DFT results

compound & symmetry & case & experiment & theory & remark & theoretical VBM–CBM gap [eV] \\
\hline
zinc-blende CdS & F-43m & - & band gap 2.5 eV & HSEsol & - & 1.96 \\
trigonal RbHgInF6 & P312 & - & - & WC & - & 3.01 \\
rhombohedral ordered Sn0.4Ge0.6S0.4Se0.6 & R3m & under 2 GPa & - & B1WC & doubtful & 0.53 \\
SnGe5C2 & Cmm2 & - & - & OFR2 & - & 0.00 \\
magnetite (Fe3O4) & Fd-3m & uniaxially strained by +1.5% along [001] & - & r²SCAN+rVV10 & - & 0.00 \\
Ta4NbN5 & P-6m2 & - & - & PBEsol+DMFT & - & 0.00 \\
monoclinic ZrTe2Se & P2_1/m & - & - & HSE12s & - & 0.00 \\
trigonal Mo2Al & P-3m1 & - & - & HSEsol & - & 0.00 \\
TaMo2N & Cmmm & - & - & HSE06 & - & 0.00 \\
monoclinic ordered MgHf0.5Ti0.5N2 & P2/m & - & - & HSE06 & - & 1.61 \\
tetragonal Cs2CaI4 & I4/mmm & (001) in-plane biaxial strain of +1.6%, no out-of-plane cell relaxation & - & r²SCAN & - & 4.20 \\
hexagonal Ti2AuNiAl2 & P-6m2 & - & - & r²SCAN & - & 0.00 \\